GGA-PBEsol gives Hf$_{4}$Se (Pm$\bar{3}$m) a bulk modulus of 124 GPa.
r2SCAN meta-GGA predicts that Al$_{6}$N$_{3}$P$_{2}$As (Pmm2) has an electronic density of states near the Fermi level (within about 0.4 eV) of 0.135 states/eV per atom.
HISS predicts that AgMnTiSe4 (C2/m) (on the lattice of AgMnTiS4) has a computed band-gap energy of 0.00 eV.
r2SCAN meta-GGA predicts that Sn$_{4}$Ag (Ccce) has a lowest optical phonon frequency at Γ (imaginary shown as negative) of 24.84 1/cm.
GGA-PBEsol predicts that AlRh$_{3}$La$_{2}$ (R$\bar{3}$m) has a volume per atom of 18.6 Å³ per atom.
r²SCAN+rVV10 gives C8H24N6NiO4 (P-1) (remark: doubtful) a m$_{e}$* of 5.38 mₑ.
SevenNet-l3i5 (machine-learned potential) gives Ir3SmB (Pm-3m) (remark: without LO-TO splitting) a top zone-centre optical mode of 367 1/cm.
HSE06 hybrid DFT predicts that Ni$_{7}$Fe$_{3}$ (C2/m) (+3% biaxial strain in the (001) plane) has an electronic density of states near the Fermi level (within about 0.2 eV) of 0.209 states/eV per atom, a spin polarization around the Fermi energy of 8.04 % and a max. atomic spin moment m$_{s}$ of 3.515 Bohr magnetons.
MACE-MPA-0 (machine-learned potential) gives AgCrHf$_{2}$ (P4/mmm) an elastic constant C$_{44}$ of 43.58 GPa, a ν$_{H}$ of 0.334, an aggregate compressional wave velocity V$_{P}$ of 3.629 km s⁻¹, a polycrystalline transverse sound velocity of 1.812 km s⁻¹ and a Debye temperature from elastic constants of 229.9 K.
GGA-PBEsol gives Ag$_{5}$Pd$_{4}$ (Immm) a Debye temperature from elastic constants of 281.7 K.
SCAN+rVV10 gives Ni$_{7}$V (Fm$\bar{3}$m) (+1% biaxial strain in the (001) plane) (remark: doubtful) a magnetic moment of 0.30 μ_B/atom.
BEEF-vdW gives FrAuCu2S2 (C2/m) a volume per atom of 31.3 Å³ per atom.
HISS+SOC gives bcc niobium (+0.8% biaxial strain in the (110) plane) a computed band-gap energy of 0.00 eV. When unstrained Nb (Im-3m) is measured, the band gap is 0 eV (a metal, no gap).
r2SCAN meta-GGA gives Pt$_{3}$TcO$_{6}$ (Cmmm) (+1.5% biaxial strain in the (010) plane) a cell length a of 6.845 Å, a lattice parameter b of 9.671 Å, a c lattice constant of 3.477 Å, a crystallographic density D$_{x}$ of 11.24 g cm⁻³, an avg. NN distance r$_{NN}$ of 2.028 Å and a min. O–1NN distance of 1.989 Å.
rev-vdW-DF2 gives SrAg2Te2 (I4/mmm) an isotropic shear modulus μ (Hill approximation) of 13.36 GPa, a Young's modulus (Voigt–Reuss–Hill average) of 36.54 GPa, a total-energy difference E − E_P$\bar{3}$m1 of 66.52 meV/atom, a ν$_{H}$ of 0.367 and an aggregate compressional wave velocity V$_{P}$ of 3.099 km s⁻¹.
SOGGA predicts that NbAs2 (C2/m) (-1% biaxial strain in the (100) plane) has a volume per atom of 17.2 Å³ per atom. Experiment gives unstrained NbAs2 (C2/m) a volume of 18.01 Å³/atom (295 K, diffraction).